formula; symmetry; system; functional; cell volume per atom [A^3/atom]; measured
Sn3SiC2; P3m1; +2.4% biaxial strain in the (0001) plane; rVV10; 20.6; -
SnGeTe2; Cm; -; PBE; 31.5; -
Sb2S3; R-3m; -1% biaxial strain in the (0001) plane; rVV10; 24.9; unstrained Sb2S3 (Pnma): volume = 24.37 Å³/atom (diffraction)
LiZnFeF6; No. 163; -; PBE+U; 11.3; -
SrZrPd4Ga4; P4mm; -1.5% biaxial strain in the (001) plane; PET-OMat-S (machine-learned potential); 18.9; -
Ca2AuAs; No. 225; -3% biaxial strain in the (110) plane; CHGNet 0.3.0 (machine-learned potential); 23.8; -
Ga2AlN3; No. 71; -2% uniaxial strain along [100]; LDA; 8.8; -
SnSSe; No. 44; -; PBE+D3(BJ); 22.9; -